{"formula": "titanium dibromide", "case": "two-dimensional (2D) nanosheet", "xc": "PBEsol+SOC", "VBM depth below vacuum [eV]": 4.41}
{"formula": "TiNbO4", "sg": "I-4m2", "case": "+1.6% biaxial strain in the (001) plane, other dimensions held", "xc": "PBE", "average nearest-neighbor distance [Å]": 2.027, "shortest bond length from Nb to its first coordination sphere [Å]": 2.019, "longest Nb bond length in the first coordination shell [Å]": 2.034}
{"formula": "lithium nitride", "sg": "P6/mmm, no. 191", "case": "-1% biaxial strain parallel to (0001)", "xc": "SevenNet-l3i5+D3(BJ) (machine-learned potential)", "V/N [Å^3/atom]": 10.4, "measured": "unstrained Li3N (P6/mmm): volume 11.36 Å³/atom (diffraction)"}
{"formula": "Fe5Co2Pt3", "sg": "P4/mmm, no. 123", "xc": "PBE", "V/N [Å^3/atom]": 13.0}
{"formula": "Li3SbNi2O6", "sg": "C2/c, no. 15", "case": "+1.5% biaxial strain parallel to (100)", "xc": "PBEsol+U", "net spin moment [μ_B/atom]": 0.33}
{"formula": "SrFe2HfO6", "sg": "R3", "xc": "r²SCAN", "remark": "doubtful", "electron band mass [m0]": 8.59}
{"formula": "PbGe7", "sg": "P3m1, no. 156", "xc": "PBEsol", "lowest optical-branch frequency at the BZ center (negative for an imaginary mode) [cm-1]": 28.81}
{"formula": "Cd2SeTe", "sg": "P3m1", "case": "+3% biaxial strain in the (0001) plane, other dimensions held", "xc": "PW91", "computed bandgap [eV]": 0.23}
{"formula": "InSb3Se6", "case": "two-dimensional (2D) nanosheet", "xc": "PBEsol", "remark": "doubtful", "E_vac − E_CBM [eV]": 4.74}
{"formula": "P2Se3", "case": "sheet, +2% uniaxial strain in its plane, at right angles to a shortest lattice vector", "xc": "HSEsol", "computed lowest direct band-gap energy E_dir [eV]": 2.838}
{"formula": "cubic BaNbO3", "xc": "AM05", "remark": "doubtful: the pseudopotential, basis or grid may have caused an error", "V/N [Å^3/atom]": 13.8, "measured": "volume 13.18 Å³/atom (diffraction)"}
{"formula": "BaSrF2Cl2", "sg": "Imma", "case": "+1% uniaxial strain along [010], other dimensions held", "xc": "PBE", "electron band mass [m0]": 0.60}
{"formula": "carbon dioxide", "sg": "Pna21, no. 33", "xc": "HSE06@PBE", "computed bandgap [eV]": 9.85}
{"formula": "Ti3Ta3Al2C4", "sg": "P-3m1, no. 164", "case": "-1.6% biaxial strain parallel to (11-20)", "xc": "PBE", "length of lattice vector c [Å]": 18.63, "crystal density [g/cm3]": 8.526, "average nearest-neighbor distance [Å]": 2.246, "shortest bond length from C to its first coordination sphere [Å]": 2.064, "longest C bond length in the first coordination shell [Å]": 2.220, "εzz (z normal to the (11-20) plane) [%]": 0.836}
{"formula": "CdCoF4", "sg": "Cmmm, no. 65", "case": "non-spin-polarized", "xc": "PBEsol", "V/N [Å^3/atom]": 12.7}
{"formula": "gallium nitride", "case": "+1% biaxial strain parallel to (0001)", "xc": "GFN1-xTB (tight binding)", "strain energy [meV atom⁻¹]": 1.741, "average in-plane stress (tensile positive) [GPa]": 2.106}